Computed values

Co3Mn [R-3m] by GAM => total magnetic moment per atom 2.24 μ_B/atom; vs experiment: Co0.75Mn0.25 (alloy, Fm-3m): saturation moment per atom = 0.5 μB (magnetisation)
C15 Co2Sc by r2SCAN => total magnetic moment per atom 0.70 μ_B/atom
Fe2Ge8MnNi [Immm] by HSE06 => total magnetic moment per atom 0.25 μ_B/atom
Mn3Sn [Pm-3n] by BEEF-vdW (remark: not the ground state) => total magnetic moment per atom 2.60 μ_B/atom